First-principles data

- hexagonal ordered W$_{0.5}$Mo$_{0.5}$B$_2$ (space group P$\bar{6}$m2, hexagonal): RPBE (remark: doubtful: it includes the strain energy of another functional's geometry) energy of formation -0.41 eV per atom
- BiInSe3 (space group R3m), sheet, 3 layers: PBE+D3(BJ) theoretical band gap 0.56 eV [experiment: BiInSe3 (alloy, R-3m): band gap = 0.85 eV (film, optical)]
- NaScSi2O6 (space group C2/c), (001) surface, 5.1 Å film: LDA (remark: doubtful: it includes the strain energy of another functional's geometry) surface energy 1.60 J/m²
- orthorhombic Ti$_2$ZrHf$_2$N$_5$ (space group Imm2, orthorhombic), (010) surface plane, 4.4-Å-thick slab: PBEsol theoretical band gap 0.00 eV
- MgO, film with its surfaces parallel to the (110) planes, about 7 Å thick, with zinc in place of the outermost magnesium: LDA ionization potential 5.75 eV
- monoclinic Cd$_4$LaNaP$_4$ (space group P2/m, monoclinic), (100) surface plane, 7.0-Å-thick slab: HSE06@PBE theoretical band gap 1.69 eV
- orthorhombic NbZrN$_2$ (space group Pmma, orthorhombic): PBEsol lattice constant a 5.469 Å, lattice constant b 3.057 Å, lattice constant c 5.298 Å
- monoclinic WNbSi$_4$ (space group P2$_1$/m, monoclinic), (010) surface plane, 9.1-Å-thick slab: PET-MAD-S 1.6 (machine-learned potential) surface energy 2.20 J/m²
- monoclinic InAl$_2$Sc$_3$N$_6$ (space group Cm, monoclinic): r2SCAN mean electron mass 0.47 electron masses
- monoclinic Ir$_5$Ru (space group C2/m, monoclinic), (100) surface plane, 6.6-Å-thick slab: r2SCAN work function 5.29 eV
- trigonal Al$_3$In$_3$P$_5$As (space group P3m1, trigonal), neutral aluminum monovacancy (site 2 of 3), 36 atoms per supercell, pure elements as reference: PBEsol defect formation energy 4.73 eV
- Sn2PtS3Se3 (space group Cm): r2SCAN+rVV10 hole mass (harmonic mean over directions) 0.654 m_e